Formula & Symmetry & Theory & Result & measured \\
\hline
NaYbS2 & R-3m, rhombohedral & MS2 & lattice constant a 3.939 Å; lattice constant c 19.461 Å & a = 3.902, c = 19.91 Å (α-NaFeO2 type, X-ray diffraction) \\
RuGa2 & Fddd, orthorhombic & DFT-PBEsol & formation energy -0.44 eV per atom & formation enthalpy = -123 kJ/mol (give or take 0.017, by direct synthesis calorimetry) \\
rutile CrO2 & P42/mnm & DFT-r2SCAN & formation energy -2.19 eV per atom & formation enthalpy = -585 kJ/mol, or -2.02 eV/atom \\
Ni2TiIn & Fm-3m & LAK & lattice constant a 6.176 Å & a = 6.098 Å (X-ray diffraction) \\